C substituting for N (next to 4 Hf and 2 Ti) in Hf2ZrTiN4 (space group Pmmm) (25% C) was studied in revTPSS, where its electronic density of states near the Fermi level (within about 0.4 eV) equals 0.308 states/eV per atom.
Within PBE+D3(BJ), a neutral Se vacancy (site 7 of 7) in Hf3TaSe7Te (space group P3m1) (36-atom cell) is found to have a mean radial displacement of the defect's first coordination shell (positive outward) of 0.269 Å and a maximum host-atom displacement of 0.290 Å.
chalcopyrite magnesium silicon arsenide(110) surface (6.3 Å film) was studied in GGA-PBEsol, where its E_vac − E_CBM equals 4.7 eV.
Cu1 Li2 Mo2 O8 (space group P-1) was studied in GGA-PBE, where its directionally averaged hole effective mass (harmonic mean) equals 2.624 mₑ, its shear modulus (VRH average) equals 35.20 GPa, its polycrystalline Young's modulus (Hill) equals 85.94 GPa, its max. Γ phonon freq. (computed cell) equals 854.6 cm^-1, its largest atomic spin magnetic moment equals 0.581 μB and its polycrystalline Poisson's ratio ν (Hill average) equals 0.221.
Within AM05, Ag substituting for Li in LiGaSe2 (space group I-42d) (1 in 8) is found to have a computed largest spacing between adjacent energy levels near the Fermi level of 1.875 eV and a computed HOMO-LUMO gap of 1.875 eV. In experiments on undoped LiGaSe2 (I-42d), the band gap is 3.4 eV (powder, optical band gap).
Within GGA-PBE, ordered Sc₀.₅In₀.₅N (space group R-3m) is found to have a directionally averaged hole effective mass (harmonic mean) of 0.422 mₑ, a shear modulus (VRH average) of 110.9 GPa, a polycrystalline Young's modulus (Hill) of 275.8 GPa, a C11 of 354.2 GPa and a C12 of 102.4 GPa.
Within revPBE+D3(BJ), Al1 As3 Ga1 In1 (space group Pm) is found to have an electron effective mass of 0.04 mₑ.
Within HSE06@PBE, the (010) surface of SnGeO4 (space group Cmmm) (6.6 Å film) is found to have a computed band gap E_g of 2.9 eV.
The (100) surface of LaRhSi3 (space group I4mm) (8.5 Å film) was studied in GGA-PBEsol, where its mean distance to the closest neighbouring atom equals 2.508 Å, its film thickness (nucleus to nucleus) equals 6.368 Å and its shortest interatomic distance d_min equals 2.289 Å.
Within LDA, Co2 Mo1 Ti3(110) surface (space group Fmm2) (4.3 Å film) is found to have an electronic density of states near the Fermi level (within about 0.2 eV) of 1.196 states/eV per atom.
In3PAs2 (space group P3m1) was studied in GGA-PBEsol, where its E_form equals -0.2 eV/atom.
A two-dimensional (2D) nanosheet of Bi2 In1 Sb1 Se3 Te3 (space group Cm) (2 layers) was studied in r2SCAN+rVV10 (remark: doubtful), where its ionization potential (IP) equals 5.3 eV.